Computed values

Calculations on CdCu2SiTe2Se2 (Fmm2) with r2SCAN+rVV10 yield a volume of 25 Å^3/atom.

With r2SCAN+U, we obtain for CrAgO4 (Cmcm) (element: O) an O vacancy formation energy E_vac at the surface of 0.56 eV.

With r2SCAN, we obtain for Mn2Cu3Sr3O4Se3 (Pm) a volume of 16 Å^3/atom.

With r2SCAN, we obtain for a (20-1)-oriented Re2Mo3W3Zr4 surface (C2/m) a γ_surf of 3.0 J m-2.

Calculations on Cd3TeSe2 (Fdd2) with HSE06 yield a calculated smallest direct gap of 1.44 eV and a calculated energy gap including spin-orbit interaction of 1.25 eV.

With r2SCAN+rVV10, we obtain for Th7GdLaPb7Cl48 (P1) (remark: the magnetic order is undecided) a largest atomic magnetic moment of 6.94 μB, a net magnetization of 0.04 T and an energy gain of the FM state over the most stable alternative spin configuration of 0.0 meV per magnetic atom.

Calculations on Fe4BP2 (I4/mcm) with r2SCAN yield a bulk modulus B of 146 GPa.

With r2SCAN+rVV10, against HSE06's band edges, we obtain for the Pb_Bi defect in Bi2SrO4 (C2/m) (remark: relaxed again to a c axis 7% shorter than its try's) an acceptor charge transition level referenced to the VBM of 1.25 eV and a trap depth of the deepest defect level, relative to the nearest band edge of 1.25 eV.

With r2SCAN, we obtain for SnTiRh2 (I4/mmm) a bulk modulus B of 203 GPa.

With r2SCAN, against HSE06's band edges, we obtain for the Li_Zn defect in GaZn2PN4 (I-4) a trap depth of the deepest defect level, relative to the nearest band edge of 0.54 eV and an acceptor charge transition level referenced to the VBM of 0.54 eV.

Calculations on Al2CuSe4 (I-42m) with r2SCAN yield a formation energy per atom of -0.8 eV atom⁻¹.

Calculations on Ag3HgAsO4Te (P212121) with r2SCAN yield a magnetic moment of 0.0 μ_B/atom.

With r2SCAN, we obtain for Zn16In2O19 (Immm) a volume of 12 Å^3/atom.

Calculations on AlInMgAs2Te (P63mc) with r2SCAN+rVV10 yield a volume of 28 Å^3/atom.

Calculations on a (121)-oriented BeCdSiTe4 surface (I-4) with r2SCAN+rVV10 yield a γ_surf of 0.5 J m-2.

Calculations on ZrNbC2 (I41/amd) with r2SCAN yield a crystal density of 7.15 g/cm³, an energy above the convex hull of competing phases of 19 meV atom⁻¹, a cohesive energy Ec of 7.65 eV atom⁻¹ and a N(EF) of 0.28 per eV per atom.

Calculations on TaWN2 (C2/m) with r2SCAN yield a shear modulus of 193 GPa and a Young's modulus E of 485 GPa.

Calculations on AlFe4Ta3Sb2 (Imm2) with r2SCAN yield a volume of 15 Å^3/atom.

Calculations on Mo6KSe2S10 (P-1) with revTPSS yield a magnetic moment of 0.0 μ_B/atom.

With r2SCAN, we obtain for U4Zr5C9 (P-3m1) a crystal density of 9.86 g/cm³, an energy above the convex hull of competing phases of 11 meV atom⁻¹, a cohesive energy Ec of 7.28 eV atom⁻¹ and a N(EF) of 0.49 per eV per atom.

With QSGW, we obtain for SnGe9 (P21) a lowest direct quasiparticle bandgap at the QSGW level of 0.52 eV. Experiment gives Ge0.9Sn0.1 (alloy, Fd-3m) a smallest direct gap of 0.53 eV (film, 59 nm, 82 K, photovoltage spectroscopy).

With r2SCAN, we obtain for Ru8Y3CsGe4Si2As2 (P4/mmm) a volume of 19 Å^3/atom.

Calculations on Si5O4N4 (Pmn21) with r2SCAN yield a calculated energy gap of 5.3 eV.

With r2SCAN, we obtain for a neutral Ni vacancy in LuNi3 (P-4m2) (Ni-rich) an energy of formation of 0.8 eV.

With r2SCAN+rVV10, we obtain for Li5Ti7Os6 (P4/mmm) a formation energy per atom of -0.5 eV atom⁻¹.

With r2SCAN, we obtain for Cu7Li6 (R-3m) a calculated energy gap of 0.0 eV.

With r2SCAN, we obtain for a (013)-oriented GaPtRh surface (Pnma) (remark: on (013), nearest to Pt and Rh) a dissociative chemisorption energy of CH4 with fragments on neighbouring sites at the r²SCAN level of 0.22 eV.

Calculations on a (001)-oriented CuNb3 surface (P4/nmm) with the study of adsorption in HSE06+D4 (starting from r2SCAN's structures) yield an O adsorption energy (HSE06+D4) of -1.49 eV.

With r2SCAN+rVV10, we obtain for RhIn5Te3O18 (C2) a volume of 12 Å^3/atom.

With r2SCAN+U, we obtain for Ca2CuMoO6 (P21/c) a calculated energy gap of 0.3 eV.

Calculations on BaLaTi4As4O2 (P4/mmm) with r2SCAN yield a surface energy γ of the lowest-energy face in its most stable termination of 0.63 J m-2 and a Φ (lowest-energy face, lowest-energy termination) of 1.25 eV.

Calculations on a (01-18)-oriented Sr2CdP2O8 surface (R3) with r2SCAN yield a γ_surf of 0.7 J m-2.